Computed values

Zn2CoTeO6 (C2/c) | r2SCAN+U | incompressibility 132 GPa
Sn$_{2}$Mg$_{2}$AsP$_{3}$ (C2) | r2SCAN+rVV10 | incompressibility 62 GPa
WC-type VN (P-6m2) | r2SCAN | incompressibility 358 GPa [observed: VN (Fm-3m): bulk modulus = 268 GPa (single crystal, film, Voigt-Reuss-Hill average of measured single-crystal elastic constants)]
K2NiF4-type MnRb$_{2}$F$_{4}$ | r2SCAN+U | incompressibility 45 GPa
PtSr$_{2}$Ge (P2$_{1}$/m) | r2SCAN+rVV10 | incompressibility 48 GPa
CuErSi (P6$_{3}$/mmc) | r2SCAN | incompressibility 105 GPa
Zn$_{2}$ZrHf (Fm$\bar{3}$m) | r2SCAN | incompressibility 120 GPa
W$_{3}$O$_{8}$ (Pbam) | r2SCAN+U | incompressibility 193 GPa
WNiO$_{4}$ (P2$_{1}$/c) | r2SCAN+U+rVV10 | incompressibility 195 GPa [observed: WNiO4 (monoclinic wolframite, P2/c): bulk modulus = 137 GPa (powder, high-pressure synchrotron XRD)]
Ga$_{3}$Cu$_{2}$Tb (P6/mmm) | r2SCAN | incompressibility 106 GPa
HfU$_{3}$N$_{4}$ (P2/c) | r2SCAN | incompressibility 197 GPa
Pb$_{3}$TlPd$_{2}$ (Fmm2) | r2SCAN | incompressibility 71 GPa
Sn$_{7}$Zr$_{10}$ (P$\bar{3}$1m) | r2SCAN+rVV10 | incompressibility 114 GPa
Hf2Au (I4/mmm) | r2SCAN | incompressibility 144 GPa
triclinic V$_{2}$NiO$_{6}$ | r2SCAN+U | incompressibility 108 GPa
Ba2AlSi (Amm2) | r2SCAN | incompressibility 29 GPa